{"formula": "HgNaSb", "sg": "P6_3/mmc", "xc": "HSEsol", "average volume per atom [Å³ per atom]": 28.4}
{"formula": "Ga2AlTe3", "sg": "C2/m", "xc": "r²SCAN+rVV10", "average volume per atom [Å³ per atom]": 30.9}
{"formula": "ZrS2I2", "sg": "C2/m", "xc": "rev-vdW-DF2", "average volume per atom [Å³ per atom]": 31.1}
{"formula": "Ag9Ge2IO8", "sg": "C2/m", "xc": "r2SCAN meta-GGA", "average volume per atom [Å³ per atom]": 16.6}
{"formula": "BiCaPd", "sg": "Pnma", "xc": "GGA-PBE", "average volume per atom [Å³ per atom]": 24.8}
{"formula": "BaIr2Zn", "sg": "R-3m", "xc": "r2SCAN meta-GGA", "average volume per atom [Å³ per atom]": 19.3}
{"formula": "Se4SiSr2", "sg": "P2_1", "xc": "HSEsol", "average volume per atom [Å³ per atom]": 27.4}
{"formula": "Cs2KSb", "sg": "F-43m", "xc": "HSEsol", "average volume per atom [Å³ per atom]": 42.7}
{"formula": "Rb5Lu(O2)4", "sg": "I-4", "xc": "r2SCAN meta-GGA", "average volume per atom [Å³ per atom]": 19.1}
{"formula": "BiN2U2", "sg": "I4/mmm", "xc": "r2SCAN meta-GGA", "average volume per atom [Å³ per atom]": 19.5, "measured": "volume = 19.37 Å³/atom (diffraction)"}
{"formula": "CrLaO6RuSr", "sg": "P2_1", "xc": "r2SCAN meta-GGA", "average volume per atom [Å³ per atom]": 12.0}
{"formula": "Cs2Ni3S4", "sg": "Fddd", "xc": "r²SCAN+rVV10", "average volume per atom [Å³ per atom]": 23.6}
{"formula": "CrLi2MoO4", "sg": "Imma", "xc": "r²SCAN+U", "average volume per atom [Å³ per atom]": 9.5}
{"formula": "H4K2Na2Pd", "sg": "I4mm", "xc": "r²SCAN+rVV10", "average volume per atom [Å³ per atom]": 17.6}
{"formula": "Br3Sr2", "sg": "P6_3mc", "xc": "r2SCAN meta-GGA", "average volume per atom [Å³ per atom]": 33.4}
{"formula": "CaZn(CO3)2", "sg": "I-42d", "xc": "r2SCAN meta-GGA", "average volume per atom [Å³ per atom]": 11.4}
{"formula": "F3FeRb", "sg": "C2/m", "xc": "r²SCAN+rVV10", "average volume per atom [Å³ per atom]": 14.8}
{"formula": "YMg2Rh3", "sg": "P-3m1", "xc": "r2SCAN meta-GGA", "average volume per atom [Å³ per atom]": 16.5}
{"formula": "BaNaTe3U", "sg": "C2/m", "xc": "GGA-PBE", "average volume per atom [Å³ per atom]": 36.7}
{"formula": "CrO4Rb3", "sg": "I-42m", "xc": "GGA-PBE", "average volume per atom [Å³ per atom]": 21.6}
{"formula": "CI2OPt", "sg": "C2/c", "xc": "r²SCAN+D4", "average volume per atom [Å³ per atom]": 29.1}
{"formula": "AgBaLiS2", "sg": "I-4m2", "xc": "r²SCAN+rVV10", "average volume per atom [Å³ per atom]": 21.3}
{"formula": "rubidium sulfide", "sg": "P4_2/mnm", "xc": "r²SCAN+rVV10", "average volume per atom [Å³ per atom]": 46.3, "measured": "Rb2S (Fm-3m): volume = 37.31 Å³/atom (diffraction)"}
{"formula": "LuAuO2", "sg": "R-3m", "xc": "r²SCANh", "average volume per atom [Å³ per atom]": 15.6}